Simulation summary

rev-vdW-DF2 predicts that GaAlSeS in P3m1 (-2% biaxial strain in the (0001) plane) has an average volume per atom of 23 Å3/atom.
PET-OMat-S (machine-learned potential) gives KAuC2 in P42/mmc (+2.4% biaxial strain in the (001) plane) an average volume per atom of 27 Å3/atom.
r2SCAN-L predicts that ordered Hf0.5Ti1.5Al in P-3m1, #164 (remark: doubtful: it includes the strain energy of another functional's geometry) has a formation enthalpy of -0.3 eV per atom.
SCAN+rVV10 predicts that GaAl3AsSb3 in P3m1 has a formation enthalpy of -0.2 eV per atom.
PBEsol predicts that Pb2HgSeTe2 in P1 has a formation enthalpy of -0.3 eV per atom.
PBEsol gives SrCuIn2Sn in I4mm, #107 (remark: without LO-TO splitting) an ω_max(Γ) of 200 cm⁻¹.
AM05 predicts that KNa4I5 in R-3m has a computed minimum direct band gap of 3.639 eV.
PET-OMat-S (machine-learned potential) predicts that D022 NbNi3 (+1% uniaxial strain along [001]) (remark: without LO-TO splitting) has an ω_max(Γ) of 234 cm⁻¹.
PBEsol predicts that YPt2Au3 in Imm2, #44 has a formation enthalpy of -0.6 eV per atom.
HSE06 predicts that Fr2NbOF5 in I4mm, #107 (-3% uniaxial strain along [100]) has a computed band gap of 6.3 eV.
LDA gives MgAl2Se3S in Cm a formation enthalpy of -1.0 eV per atom.
r²SCAN gives BeCu2PbSe4 in I-42m, #121 a formation enthalpy of -0.4 eV per atom.
mTASK predicts that Cu2Bi2O2SSe in P4mm has an effective mass of electrons of 0.37 m0.
r²SCAN gives ordered Mg0.5Cd0.5 in P4/mmm, #123 (on the lattice of PdCd) a mean nearest-neighbor separation of 2.823 Å and a ⟨d_NN⟩ (Mg site, 12-fold coordination) of 2.894 Å.
PBEsol gives Y6WO12 in R-3, #148 an average volume per atom of 13 Å3/atom. When it is measured, the volume is 13.45 Å³/atom (diffraction).
MACE-MPA-0 (machine-learned potential) gives MgZnHg2SeTe3 in Pmm2 (remark: without LO-TO splitting) an ω_max(Γ) of 234 cm⁻¹.
r²SCAN gives La2AsSe in R-3m, #166 a resistivity–mean free path product in the basal plane of 19.47 10⁻¹⁶ Ω m² and a ρλ figure of merit for c-axis transport of 19.66 10⁻¹⁶ Ω m².
PBEsol predicts that Na4AuHCl2 in P2/m, #10 (remark: doubtful) has a hole effective mass m_h* harmonically averaged over directions of 0.452 m0.
PBEsol gives ordered In0.5Ga0.5S in P2_1/m, #11 (remark: doubtful) a static relative permittivity of 15.
r²SCAN predicts that vacancy-ordered double perovskite Cs2RuBr6 has a net magnetic moment μ of 0.2 μB/atom.
r²SCAN predicts that PbCd4Te5 in Imm2, #44 has a unit-cell parameter a of 4.666 Å, a cell length b of 24.19 Å, a c lattice constant of 6.650 Å, a ρ of 5.730 g/cc, a mean nearest-neighbor separation of 2.867 Å and an average bond length from Te to its 4 closest atoms of 2.907 Å.
HSE06 predicts that LiZnP in Cmc21 has an average volume per atom of 15 Å3/atom. Experiment gives LiZnP (F-43m) a volume of 16.08 Å³/atom (diffraction).
HSE06 gives Ru5Pt3 in Amm2 an average volume per atom of 14 Å3/atom.
vdW-DF-cx predicts that YAuAg in Cmcm, #63 has an average volume per atom of 21 Å3/atom.